First-principles data

* CH3O adsorbate layer on the Si termination of TiSi(210) (axis convention b < c < a), surface cell area 0.97 nm²: r²SCAN+rVV10//rev-vdW-DF2 (remark: not checked against measurements; the surface itself rearranges; at best metastable in rev-vdW-DF2) mean energy of formation per adspecies at a surface density of 12.3 nm⁻², relative to CH4(g), H2O(g) and H2(g) 0.68 eV
* orthorhombic iridium monosilicide (Pnma, no. 62), (102) face, outer planes as cut: Si/Ir/Si/Ir at depths of 0.0/0.1/0.4/1.0 Å, axes: 5.6 × 3.3 × 6.3 Å: optB88-vdW//rev-vdW-DF2 (remark: not checked against measurements) WF 5.22 eV; vs experiment: IrSi (Pnma): work function 5.08 eV (photoemission in UHV)
* P at the Mo(110)/TaN(0001) coincidence interface with Ta-terminated WC-type TaN, one impurity atom per 1.05 nm², near-coincidence match of 15:14 surface cells, in-plane rotation 0.4°, misfit accommodated by straining TaN 1.4% and -0.7%: PBEsol (remark: the same calculation in r2SCAN missed its lab check; an idealized interface, with no sites tried inside the TaN) change in Griffith work of interfacial separation per solute atom (Rice-Wang, negative if embrittling), solute on the molybdenum fracture surface -1.49 eV
* clean (110) facet of W, reaction HfCl4 → HfCl3* + Cl* at a full inhibitor layer of 1,2-ethanedithiol (bound by ethanedithiol → C2H4* + 2 S* + H2; 2.0 per nm²), less one molecule per cell,, 1.48 nm² supercell: optB88-vdW//r²SCAN+rVV10 (remark: not checked against measurements; from a constrained structure, not a true saddle; the inhibitors move aside, over an unknown barrier) apparent activation energy relative to the separated reactants -1.72 eV, reaction barrier from the adsorbed state 0.22 eV, E_TS(inhibited) − E_TS(uninhibited), each at its best site 0.73 eV
* bare Cu(111), reaction Hf(NMe2)4 → C8H23HfN4* + H* (by C-H scission; Hf(NMe2)4 = tetrakis(dimethylamido)hafnium) at a full inhibitor layer of pyrrole (bound by pyrrole → C4H4N* + ½ H2; 4.0 per nm²), less one molecule per cell,, 1.48 nm² cell, gas at 10 Pa: transition-state theory on optB88-vdW//r²SCAN+rVV10 (remark: not checked against measurements; assumes that the H is carried off; with estimated vibrations) log10 of the net rate per site in s⁻¹ at 150 °C, ignoring competing reactions -0.3, log10 of the net rate per site in s⁻¹ at 250 °C, ignoring competing reactions -1.3, log10 of the net rate per site in s⁻¹ at 350 °C, ignoring competing reactions -1.9
* Si(100)-(2×1):H (one H per dimer atom), reaction Si-H* + AlMe2(OiPr) → Si-Me* + AlHMe(OiPr) (ligand's swap with surface hydrogen), 1.18 nm² supercell: r²SCAN+rVV10 length of the newly formed Si–C bond in the product 1.88 angstrom
* atomic F adsorbed on Si-terminated C54-TiSi2(111): rev-vdW-DF2 d_min(F–Si), adsorbate F to surface Si 1.64 angstrom
* c-indium(III) oxide, Ru incorporated on the In sublattice (Ru_In), charge +2, spin 3/2, on the In site with 6 O at a mean 2.18 Å, about S6 symmetry, nucleus: O with 1 Ru at 1.96 Å and 3 In at 2.24 to 2.33 Å, 1.96 Å from the atom with the most spin, mean of 6 alike: HSE06 isotropic part of the ¹⁷O hyperfine tensor -2.56 MHz, ¹⁷O axial hyperfine parameter b with A∥ = a + 2b 3.49 MHz, e²qQ/h for ¹⁷O -3.90 MHz, η 0.35, atomic spin population (Voronoi partitioning) 0.097 electrons, spin-up minus spin-down s occupation in the atom's PAW sphere 0.001 electrons
* an extra Sn atom in fluorosilicate glass (SiOF) with 7% F, Fermi level at mid-gap: HSE06 on r²SCAN geometries (remark: not checked against measurements; the glass is a bond-switching model) most stable charge state 1 e
* Cl_ad on the Si-terminated (112) facet of tetragonal MoSi2: r²SCAN+rVV10//rev-vdW-DF2 (remark: the same calculation in rev-vdW-DF2 missed its lab check on binding energies) G_ads (harmonic), 10 Pa, 200 °C -2.90 eV, G_ads (harmonic), 10 Pa, 300 °C -2.70 eV, G_ads (harmonic), 10 Pa, 400 °C -2.50 eV
* methylated a-SiO2 representing SiOCH, with surface densities of 2.8 nm⁻² for Si-CH3 and 1.4 nm⁻² for OH, reaction C-H* + RuO4 → C-(RuO4·H)* at a full inhibitor layer of (dimethylamino)dimethyl(octyl)silane (bound by SiMe2(nOct)(NMe2) + H* → SiC10H23* + C2H7N; 0.7 per nm²), 1.45 nm² supercell: r²SCAN+rVV10 (remark: not checked against measurements; one patch of a glass that a learned potential made; the slab may have a lower form) reaction energy to the adsorbed products, relative to the separated reactants -0.91 eV
* SiF3 on the hydroxylated (0001) face of alpha-phase Al2O3 bearing 15.3 bridging OH nm⁻², molecular adsorption, coverage 0.73 nm⁻²: r²SCAN+rVV10 (remark: not checked against measurements) adsorption energy, negative when adsorption is favourable -0.99 eV
* H-passivated Si0.75Ge0.25(001)-(2×1) strained to the Si lattice constant (−1.0%), reaction H* + H* → H2(g) (recombinative desorption) at the two atoms of one dimer (Si-H and Si-H), 2.36 nm² surface cell: ωB97M-V//r²SCAN+rVV10 (remark: not checked against measurements; one random arrangement of the alloy) reaction energy including product desorption 2.34 eV, reaction energy ΔE before by-product desorption, products adsorbed 2.27 eV, E_des of the gaseous product 0.08 eV
* gaseous WHCl, name: chlorohydridotungsten: ωB97M-V without VV10//ωB97X-D3(BJ) permanent dipole moment (PDM) 2.45 D
* gas-phase dissociation InMe(iBu)⁻ → In(iBu) + CH3⁻: ωB97M-V//ωB97X-D3(BJ) (remark: not checked against measurements) dissociation energy (T = 0 K) 2.43 eV
* hydrolytic Ge–Si cleavage facilitated by aqueous F⁻ in a Ge(SiH3)(OH)2-SiH3 cluster representing SiGe, 3 added explicit waters, c(etchant) = 1 mol/L, along the associative path: LC-ωPBE-D3(BJ)/SMD//B3LYP-D4 (remark: this method missed its lab check) free energy of the pre-reaction complex with respect to the isolated reactants at 25 °C 20.4 kJ mol⁻¹, free energy of TS1 with respect to the isolated reactants at 25 °C (Ge–O formation with 3 H transfers) 88.1 kJ mol⁻¹, free energy of intermediate 1 (adduct) at 25 °C with respect to the separated reactants 83.4 kJ mol⁻¹, ΔG of TS2 vs. separated reactants (Ge–Si cleavage, 25 °C) 148.7 kJ mol⁻¹, ΔG of the second intermediate vs. separated reactants (bond broken, new group bound to the center, 25 °C) 143.8 kJ mol⁻¹, ΔG of the product complex vs. separated reactants (25 °C) -1.3 kJ mol⁻¹
* reaction Cu(P(CH3)3)(Cp)* → Cu(cyclo[CCHCHCHCH])(P(CH3)3)* + H* on Al-terminated θ-CuAl2(001): optB88-vdW//rev-vdW-DF2 (remark: the same calculation in rev-vdW-DF2 missed its lab check) forward activation barrier from the adsorbed reactant 1.09 eV, apparent activation barrier, referenced to the gas-phase reactant -0.85 eV
* amorphous phase of In-Ga-Zn-O with 1:3:2 cation stoichiometry, Ga atom (bonded to 4 O; 2.78 Å from the defect) at an O vacancy holding one H (charge +1; as H on metal; the missing O was bonded to 1 In and 3 Ga; nearest metals Ga at 1.6 Å, Ga at 2.3 Å, In at 2.4 Å, Ga at 2.5 Å and Ga at 3.1 Å): HSE06 on r²SCAN geometries (remark: such values missed their lab check; a learned potential made the glass) ⁷¹Ga quadrupole coupling C_Q (eQV_zz/h) 14.7 MHz
* gaseous RuOI, name: iodooxoruthenium: r²SCAN-D4//ωB97X-D3(BJ) (remark: not checked against measurements; an electronic state is unsure; probably a little low, as the bonds to iodine come out too short) anion vertical electron detachment energy (VEDE) 2.84 eV
* self-trapped holes (a peroxide at charge +2) in amorphous In-Ga oxide (In:Ga = 3:1), on atoms within a few Å of an O site at the top of the valence band, originally bonded to Ga at 1.90 Å, In at 2.13 Å, In at 2.18 Å: HSE06 (relaxed in HSE06) (remark: a learned potential made the glass; not checked against measurements, and a related check on crystals missed; one site in one model; includes a lasting rearrangement of the glass) effective correlation energy U_eff -0.65 eV
* GaCl3 adsorbed on OH-terminated amorphous InGaZnO4 (6.9 OH nm⁻²), coverage 0.86 per nm², reacted: split into GaCl2 (on O) and Cl (on Zn), 1 Ga-Cl bond opened: HSE06-D3//r²SCAN+rVV10 (remark: not checked against measurements; one small patch, and a learned potential made the glass; counts from the monomer, though the vapour can be largely dimers; the surface is metastable, as it has a lower form; other products may be lower) E_ads for reactive adsorption from the gas phase (negative if exothermic) -2.64 eV
* adsorbed cyclo[CH2CH2CH2CH2CH2CH2] on the Si-terminated tetragonal WSi2(112) surface: optB88-vdW//rev-vdW-DF2 (remark: the same calculation in rev-vdW-DF2 missed its lab check) surface binding energy of the adsorbate, E_b (negative if bound) -0.57 eV, formation energy ΔE_f with respect to gaseous CH4 and H2 3.26 eV
* gas-phase dissociative ionization e⁻ + dmp → CH2NMe2⁺ + C2H4 + 2 e⁻, parent molecule: 3-dimethylaminopropyl radical: ωB97M-V//ωB97X-D3(BJ) (remark: not checked against measurements) E_th (thermochemical, 0 K) 6.11 eV
* amorphous In-Ga-Zn oxide (In:Ga:Zn = 2:2:1), O atom (bonded to 1 In and 2 Ga at 1.85 to 2.05 Å), defect-free, quenched sample 8: LAK on r²SCAN geometries (remark: such values missed their lab check; a learned potential made the glass) ¹⁷O quadrupole coupling C_Q (eQV_zz/h) 4.37 MHz